Computed values

DFT (LDA) gives a two-dimensional crystal of FeS in P4/nmm (2-layer stack) (remark: doubtful) a density of states within about 0.2 eV of the Fermi energy of 0.531 states/eV per atom.
DFT (PBEsol) gives NiPdSi2 in Pmn2_1 a density of states within about 0.2 eV of the Fermi energy of 0.248 states/eV per atom.
DFT (PBE) gives the (100) surface of MoCoSi in Pnma (12.1 Å film) a density of states within about 0.2 eV of the Fermi energy of 0.960 states/eV per atom.
DFT (PBEsol) gives a (11-20) film of HfZr (about 8 Å thick) (remark: doubtful) a density of states within about 0.2 eV of the Fermi energy of 0.922 states/eV per atom.
revPBE predicts that PbAu2Ca2 in P4/mbm (remark: doubtful) has a density of states within about 0.2 eV of the Fermi energy of 0.394 states/eV per atom.
DFT (PBEsol) gives the alpha-MoGe2 (100) surface (t_film = 9.5 Å) a density of states within about 0.2 eV of the Fermi energy of 0.587 states/eV per atom.
DFT (PBEsol) gives the (001) surface of Ni3Sn4 in C2/m (10.0 Å film) a density of states within about 0.2 eV of the Fermi energy of 0.571 states/eV per atom.
DFT (PBE) gives the (010) surface of Ru2CoNi3Al6 in Cmmm (6.2 Å film) a density of states within about 0.2 eV of the Fermi energy of 0.535 states/eV per atom.
DFT (PBEsol) predicts that the WTaN2 (11-20) surface in P-6m2 (t_film = 8.7 Å) has a density of states within about 0.2 eV of the Fermi energy of 0.345 states/eV per atom.
DFT (r2SCAN) predicts that a (11-20) film of LuB2 (about 10 Å thick, with Zr for the outermost Lu) has a density of states within about 0.2 eV of the Fermi energy of 0.394 states/eV per atom.
DFT (PBEsol) predicts that the ScGe (001) surface in Cmcm (t_film = 16.8 Å) has a density of states within about 0.2 eV of the Fermi energy of 0.530 states/eV per atom.
In experiments on Ni (Fm-3m), the ordered moment is 0.6 μB (for Ni, reduced to saturation at 0 K). LDA (VWN) gives fcc Ni a density of states within about 0.2 eV of the Fermi energy of 1.780 states/eV per atom, an average Fermi velocity of 2.717 10⁵ m/s, a near-E_F spin polarization of -79.82 % and a largest local spin magnetic moment μ_spin of 0.639 Bohr magnetons.
rSCAN gives NbTiC2 in R-3m a density of states within about 0.2 eV of the Fermi energy of 0.296 states/eV per atom and an average Fermi velocity of 6.628 10⁵ m/s.
DFT (PBEsol) gives the CoIn (110) surface in Pm-3m (t_film = 17.4 Å) a density of states within about 0.2 eV of the Fermi energy of 0.818 states/eV per atom, a near-E_F spin polarization of -8.55 % and a largest local spin magnetic moment μ_spin of 0.285 Bohr magnetons.
WC+SOC predicts that the Ag (0001) surface in R-3m (t_film = 4.9 Å) (remark: doubtful) has a density of states within about 0.2 eV of the Fermi energy of 0.309 states/eV per atom.
DFT (LDA) gives a two-dimensional crystal of ReSTe in P6_3mc (4-layer stack) a density of states within about 0.2 eV of the Fermi energy of 0.790 states/eV per atom.
DFT (LDA) predicts that the AlAg (11-20) surface in P-6m2 (t_film = 7.4 Å) (remark: doubtful) has a density of states within about 0.2 eV of the Fermi energy of 0.322 states/eV per atom.
DFT (PBE) gives a thin film exposing the (100) face of Mo2W3 (approximately 13 Å thick, {211} in cubic notation, with ruthenium replacing the outermost tungsten) a density of states within about 0.2 eV of the Fermi energy of 0.921 states/eV per atom.
DFT (PBE) gives the (001) surface of rock-salt TiN in Fm-3m (6.4 Å film) a density of states within about 0.2 eV of the Fermi energy of 0.403 states/eV per atom.
PBEsol+D3(BJ) predicts that Cu2SrSb2 in P4/nmm has a density of states within about 0.2 eV of the Fermi energy of 0.306 states/eV per atom.
DFT (PBE) predicts that a two-dimensional crystal of Pt2S2SeTe in P3m1 (2-layer stack) (remark: doubtful) has a density of states within about 0.2 eV of the Fermi energy of 0.151 states/eV per atom.
PBE+D3(BJ) predicts that a two-dimensional crystal of In2SbBi in P4mm (2-layer stack) (remark: doubtful) has a density of states within about 0.2 eV of the Fermi energy of 0.282 states/eV per atom.
DFT (PBEsol) gives the Zn3Eu (110) surface in Fm-3m (t_film = 4.7 Å) (remark: doubtful) a density of states within about 0.2 eV of the Fermi energy of 0.958 states/eV per atom and a near-E_F spin polarization of 37.02 %.
DFT (PBEsol) predicts that the LiNaO4 (110) surface in P2/m (t_film = 7.6 Å) has a density of states within about 0.2 eV of the Fermi energy of 0.969 states/eV per atom.
DFT (PBEsol) predicts that a thin film exposing the (001) face of NiFe2O3 (≈13 Å thick, Fe → Cr substitution at the outermost Fe sites) has a density of states within about 0.2 eV of the Fermi energy of 0.825 states/eV per atom, a near-E_F spin polarization of -6.92 % and a largest local spin magnetic moment μ_spin of 3.570 Bohr magnetons.
DFT (PBE) gives the ZnMg2Si2 (001) surface in P2/c (t_film = 13.3 Å) a density of states within about 0.2 eV of the Fermi energy of 0.184 states/eV per atom.
DFT (PBE) predicts that AlIn2NSb2 in I-4m2 has a density of states within about 0.2 eV of the Fermi energy of 0.337 states/eV per atom.
DFT (PBEsol) predicts that the (11-20) surface of Sr2PtAgAs2 in P-6m2 (4.3 Å film) has a density of states within about 0.2 eV of the Fermi energy of 0.334 states/eV per atom.
DFT (r2SCAN) predicts that AgAl5 in C2/m has a density of states within about 0.2 eV of the Fermi energy of 0.337 states/eV per atom.
DFT (PBE) predicts that the B27 TiSi (100) surface (t_film = 9.8 Å) has a density of states within about 0.2 eV of the Fermi energy of 0.589 states/eV per atom.
DFT (PBE) predicts that a thin film exposing the (001) face of MnO (≈11 Å thick, Mn → Co substitution at the outermost Mn sites) has a density of states within about 0.2 eV of the Fermi energy of 0.577 states/eV per atom, a near-E_F spin polarization of -13.47 % and a largest local spin magnetic moment μ_spin of 4.113 Bohr magnetons.
DFT (PBE) predicts that the NiCoHfSi2 (100) surface in I-4m2 (t_film = 7.4 Å) has a density of states within about 0.2 eV of the Fermi energy of 0.729 states/eV per atom.